Mo11Rh (Immm, No. 71) | r2SCAN meta-GGA (remark: the magnetic order is undecided) | maximum magnetic moment on an individual atom 0.12 μ_B | net magnetization 0.02 T | abs(P(E_F)) 3 % | energy of the lowest non-ferromagnetic order relative to the ferromagnetic state 1 meV per magnetic atom
Zr14OsSb (R-3m, No. 166) | r2SCAN meta-GGA (remark: the magnetic order is undecided) | maximum magnetic moment on an individual atom 0.32 μ_B | net magnetization 0.00 T | abs(P(E_F)) 0.0 % | energy of the lowest non-ferromagnetic order relative to the ferromagnetic state -0.6 meV per magnetic atom
Li4CeSn2 (R-3m) | r2SCAN+rVV10 | maximum magnetic moment on an individual atom 0.88 μ_B | net magnetization 0.00 T | abs(P(E_F)) 0.0 % | energy of the lowest non-ferromagnetic order relative to the ferromagnetic state -7 meV per magnetic atom
Li2TiHg3 (P4/mmm, No. 123) | r2SCAN meta-GGA (remark: the magnetic order is undecided) | maximum magnetic moment on an individual atom 1.04 μ_B | net magnetization 0.14 T | abs(P(E_F)) 3 % | energy of the lowest non-ferromagnetic order relative to the ferromagnetic state 3.1 meV per magnetic atom
Cs3Mn2GeCl9 (R3m, No. 160) | r2SCAN+rVV10 | maximum magnetic moment on an individual atom 4.41 μ_B | net magnetization 0.00 T | energy of the lowest non-ferromagnetic order relative to the ferromagnetic state -19 meV per magnetic atom
BeMnF4 (I-42m, No. 121) | r2SCAN+U | maximum magnetic moment on an individual atom 4.33 μ_B | net magnetization 0.00 T | energy of the lowest non-ferromagnetic order relative to the ferromagnetic state -10 meV per magnetic atom
NiFeF6 (P-1, No. 2) | r2SCAN+U | maximum magnetic moment on an individual atom 3.98 μ_B | net magnetization 0.00 T | energy of the lowest non-ferromagnetic order relative to the ferromagnetic state -34 meV per magnetic atom
Sc4AgC2I (P-6m2) | r2SCAN+rVV10 (remark: the magnetic order is undecided) | maximum magnetic moment on an individual atom 0.09 μ_B | net magnetization 0.05 T | abs(P(E_F)) 24 %
VCoP (Pnma, No. 62) | r2SCAN meta-GGA | maximum magnetic moment on an individual atom 1.23 μ_B | net magnetization 0.00 T | abs(P(E_F)) 0.0 % | energy of the lowest non-ferromagnetic order relative to the ferromagnetic state -33 meV per magnetic atom
ThRh3B2 (P6/mmm, No. 191) | r2SCAN+rVV10 (remark: the magnetic order is undecided) | maximum magnetic moment on an individual atom 0.12 μ_B | net magnetization 0.04 T | abs(P(E_F)) 10 % | energy of the lowest non-ferromagnetic order relative to the ferromagnetic state 0.0 meV per magnetic atom
CsFe2As2 (I4/mmm, No. 139) | GGA-PBEsol | maximum magnetic moment on an individual atom 1.00 μ_B | net magnetization 0.00 T | abs(P(E_F)) 0.0 % | energy of the lowest non-ferromagnetic order relative to the ferromagnetic state -10 meV per magnetic atom
Cr3AlSi5 (C2, No. 5) | r2SCAN meta-GGA | maximum magnetic moment on an individual atom 0.43 μ_B | net magnetization 0.11 T | abs(P(E_F)) 96 % | energy of the lowest non-ferromagnetic order relative to the ferromagnetic state 4 meV per magnetic atom
V14OsSb (Pm-3m, No. 221) | r2SCAN meta-GGA | maximum magnetic moment on an individual atom 0.62 μ_B | net magnetization 0.00 T | abs(P(E_F)) 0.0 % | energy of the lowest non-ferromagnetic order relative to the ferromagnetic state -7 meV per magnetic atom
LiMnTe2 (P3m1) | r2SCAN meta-GGA (remark: the magnetic order is undecided) | maximum magnetic moment on an individual atom 4.20 μ_B | net magnetization 0.39 T | abs(P(E_F)) 48 % | energy of the lowest non-ferromagnetic order relative to the ferromagnetic state 1 meV per magnetic atom
Cs2CrSnCl6 (I4/mmm, No. 139) | r2SCAN+rVV10 (remark: the magnetic order is undecided) | maximum magnetic moment on an individual atom 3.44 μ_B | net magnetization 0.16 T | energy of the lowest non-ferromagnetic order relative to the ferromagnetic state 2 meV per magnetic atom
RbNaH3 (Pm-3m, No. 221) | BEEF-vdW | maximum magnetic moment on an individual atom 0.27 μ_B | net magnetization 0.12 T | abs(P(E_F)) 100 % | energy of the lowest non-ferromagnetic order relative to the ferromagnetic state 18 meV per magnetic atom
NbSeBr (R3m, No. 160) | r2SCAN+D4 (remark: the magnetic order is undecided) | maximum magnetic moment on an individual atom 0.45 μ_B | net magnetization 0.08 T | energy of the lowest non-ferromagnetic order relative to the ferromagnetic state 0.0 meV per magnetic atom
Y3Sc2Ge3 (P6_3/mcm, No. 193) | r2SCAN meta-GGA (remark: the magnetic order is undecided) | maximum magnetic moment on an individual atom 0.15 μ_B | net magnetization 0.04 T | abs(P(E_F)) 19 % | energy of the lowest non-ferromagnetic order relative to the ferromagnetic state 2.8 meV per magnetic atom
Ta2Si2N5 (P-6m2, No. 187) | r2SCAN+rVV10 | maximum magnetic moment on an individual atom 0.11 μ_B | net magnetization 0.09 T | abs(P(E_F)) 75 % | energy of the lowest non-ferromagnetic order relative to the ferromagnetic state 26 meV per magnetic atom
BaCoGe2O6 (Pmmm, No. 47) | r2SCAN+U | maximum magnetic moment on an individual atom 2.48 μ_B | net magnetization 0.00 T | abs(P(E_F)) 0.0 % | energy of the lowest non-ferromagnetic order relative to the ferromagnetic state -39 meV per magnetic atom
TiAu2Zn (P4/mmm, No. 123) | r2SCAN meta-GGA | maximum magnetic moment on an individual atom 0.83 μ_B | net magnetization 0.19 T | abs(P(E_F)) 35 % | energy of the lowest non-ferromagnetic order relative to the ferromagnetic state 16.9 meV per magnetic atom
NiTeO4 (Cmmm, No. 65) | r2SCAN+rVV10 | maximum magnetic moment on an individual atom 1.64 μ_B | net magnetization 0.00 T | energy of the lowest non-ferromagnetic order relative to the ferromagnetic state -32 meV per magnetic atom
triclinic CuWO4 (P-1, No. 2) | r2SCAN meta-GGA | maximum magnetic moment on an individual atom 0.68 μ_B | net magnetization 0.00 T | energy of the lowest non-ferromagnetic order relative to the ferromagnetic state -12 meV per magnetic atom [experiment: ordered moment 0.67 μB (triclinic cuproscheelite, for Cu)]
BaCoTi2O6 (Pmmm, No. 47) | r2SCAN+U | maximum magnetic moment on an individual atom 2.50 μ_B | net magnetization 0.00 T | energy of the lowest non-ferromagnetic order relative to the ferromagnetic state -61 meV per magnetic atom